Crystal, Space group, expt., Functional, Remark, Result
Au₅Ga, #11, -, r2SCAN, -, CIE L* 88; CIELAB a* -1; CIE 1976 b* coordinate 13; C* 13
BaLaAu₂Sb₂, #194, -, r2SCAN+rVV10, -, electronic density of states at the Fermi level N(E_F) 0.38 per eV per atom
Sr₂Pd₂GaAl, #72, -, r2SCAN, -, PDOS(E_F) of strontium 4d orbitals per eV per atom of Sr 0.54; PDOS(E_F) of palladium 4d orbitals per eV per atom of Pd 0.21; PDOS(E_F) of gallium 4s orbitals per eV per atom of Ga 0.053; PDOS(E_F) of gallium 4p orbitals per eV per atom of Ga 0.64; PDOS(E_F) of aluminum 3p orbitals per eV per atom of Al 0.59
CsLaPo₂, #166, -, HSE06, -, calculated bandgap energy 1.91 eV
Ti6Sn2O, P-3m1, -, r2SCAN, -, fractional change in magnetic moment per fractional change in volume 7.82; bulk modulus B 131 GPa
C18H16FNO2S2, P-1, -, r2SCAN+rVV10, -, electron density-of-states effective mass 13 mₑ; 300 K effective density of conduction-band states N_C 1.2e+21 cm⁻³; gap to the next-higher conduction band 0.02 eV; m_h* 5.7 mₑ; DOS effective mass m*_DOS (holes) 5.7 mₑ; N_v at room temperature 3.4e+20 cm⁻³
indium monotelluride (InTe), #187, "InTe (I4/mcm): hole mass = 0.2 m_e (in the basal plane, ARPES), hole mass = 2 m_e (along c, ARPES)", r2SCAN+rVV10, -, effective mass of holes in the a–b plane 0.99 mₑ; effective hole mass along the crystallographic c axis 0.097 mₑ
Ti₈Co₂Bi, #12, -, r2SCAN, -, minimum titanium–cobalt bond distance d_min 2.37 Å; minimum titanium–bismuth bond distance d_min 2.90 Å
Pd₂Zn₆Al, #12, -, r2SCAN, -, CIE L* 83; CIELAB a* -1; CIE 1976 b* coordinate 0.00; C* 1
HfTiSn, #194, -, r2SCAN, -, mean atoms-in-molecules (AIM) basin volume for Hf 18.3 Å³; mean atoms-in-molecules (AIM) basin volume for Ti 13.2 Å³; mean atoms-in-molecules (AIM) basin volume for Sn 27.4 Å³
Rb3Ac3NpS8, R-3m, -, HSE06, -, calculated bandgap energy 2.71 eV
Sr₄Ti₃IrO₁₂, #83, -, r2SCAN, -, minimum titanium–oxygen bond distance d_min 1.93 Å; minimum iridium–oxygen bond distance d_min 1.97 Å; minimum strontium–oxygen bond distance d_min 2.64 Å
Ba3AgAs4, Immm, -, r2SCAN+rVV10, -, cell volume per atom 31.4 Å³/atom
LiLaOTe, #129, -, r2SCAN, -, in-plane (ab) electron effective mass 2.1 mₑ; electron mass parallel to the c-axis 0.64 mₑ
PbFeO₃, #148, -, r2SCAN+U, -, minimum iron–oxygen bond distance d_min 2.00 Å; minimum lead–oxygen bond distance d_min 2.25 Å
ThAm2O6, P-3m1, -, r2SCAN, -, Th 6d orbital occupancy per atom 1.3; DOS-weighted average of E − E_F over occupied Th 6d states -4.06 eV; Th 5f orbital occupancy per atom 0.7; DOS-weighted average of E − E_F over occupied Th 5f states -2.73 eV; Am 6d orbital occupancy per atom 1.2; DOS-weighted average of E − E_F over occupied Am 6d states -4.04 eV
CeMn2Si2, I4/mmm, -, r2SCAN, -, Ce 5d orbital occupancy per atom 2.4; DOS-weighted average of E − E_F over occupied Ce 5d states -2.95 eV; Ce 4f orbital occupancy per atom 1.2; DOS-weighted average of E − E_F over occupied Ce 4f states -0.36 eV; Mn 3d orbital occupancy per atom 5.6; DOS-weighted average of E − E_F over occupied Mn 3d states -3.16 eV
Cr₂Al₃, #213, -, r2SCAN, -, Cr 3d orbital occupancy per atom 5.2; DOS-weighted average of E − E_F over occupied Cr 3d states -2.16 eV; Al 3p orbital occupancy per atom 2.2; DOS-weighted average of E − E_F over occupied Al 3p states -4.07 eV
CaAgP, #62, -, r2SCAN, -, bulk-to-shear modulus ratio 1.67; P-wave velocity V_P 5.14 km/s; sound velocity v_T (shear mode) 2.97 km/s; mean sound speed 3.30 km/s; θ_D 362 K; minimal lattice thermal conductivity (k_min) 0.84 W m-1 K-1
HfCoZn3, P21/m, -, r2SCAN, -, optical absorption per unit volume of a small spherical particle in water between 400 and 700 nm 13 μm²/μm³; optical absorption per unit volume of a small spherical particle in water between 700 and 1350 nm 4.2 μm²/μm³
BaNiGa, #12, -, r2SCAN+rVV10, "metallic, and in good metals electrons carry most of the heat", bulk-to-shear modulus ratio 2.91; P-wave velocity V_P 2.31 km/s; sound velocity v_T (shear mode) 1.12 km/s; mean sound speed 1.26 km/s; θ_D 126 K; minimal lattice thermal conductivity (k_min) 0.28 W m-1 K-1
Ca2Pt4InSb3, P-4m2, -, r2SCAN, -, minimum platinum–antimony bond distance d_min 2.58 Å; minimum platinum–indium bond distance d_min 2.69 Å; minimum calcium–antimony bond distance d_min 3.40 Å
ScAu₃, #139, -, r2SCAN, -, V_zz(Sc) 0.84 ×10²¹ V/m²; η of the EFG at Sc 0.00; Sc quadrupolar coupling magnitude 4.45 MHz; position of the highest-frequency peak in the scandium NQR spectrum 0.953 MHz
MgHf₂Mn, #123, -, r2SCAN, -, cell volume per atom 18.6 Å³/atom
Ba₂MgH₆, #164, -, r2SCAN, -, r²SCAN bandgap excluding SOC 3.42 eV
LaPdPtAl, #187, -, r2SCAN, -, V_zz(Pd) 6.41 ×10²¹ V/m²; η of the EFG at Pd 0.00; Pd quadrupolar coupling magnitude 102 MHz; position of the highest-frequency peak in the palladium NQR spectrum 30.7 MHz; V_zz(Al) 3.41 ×10²¹ V/m²; η of the EFG at Al 0.00
InSbSe, Pm, -, r2SCAN+rVV10, -, In 5s orbital occupancy per atom 1.1; centre of gravity of the occupied In 5s states with respect to the top of the valence band -5.66 eV; In 5p orbital occupancy per atom 1.6; Sb 5s orbital occupancy per atom 1.7; centre of gravity of the occupied Sb 5s states with respect to the top of the valence band -8.53 eV; Sb 5p orbital occupancy per atom 3.2
Fe₃Co₄Ga, #123, -, r2SCAN, -, cell volume per atom 11.5 Å³/atom
SrY₄Zn₅, #123, -, r2SCAN, -, imaginary part of the dielectric constant due to interband transitions at 0.5 eV 42; imaginary part of the dielectric constant due to interband transitions at 0.75 eV 25; imaginary part of the dielectric constant due to interband transitions at 1 eV 20; imaginary part of the dielectric constant due to interband transitions at 1.25 eV 19; imaginary part of the dielectric constant due to interband transitions at 1.5 eV 19; imaginary part of the dielectric constant due to interband transitions at 2 eV 17
MgCd₂Te₃, #9, -, HSE06, -, calculated bandgap energy 2.15 eV
PuNi₄Au, #216, -, r2SCAN, -, absolute value of the spin moment μ_S at the Pu site (SOC included) 4.21 Bohr magnetons; absolute value of the spin moment μ_S at the Ni site (SOC included) 0.44 Bohr magnetons; total spin magnetization with SOC 3.06 μB per formula unit
Ti₄VNi₃, #123, -, r2SCAN, -, formation energy -0.26 eV atom⁻¹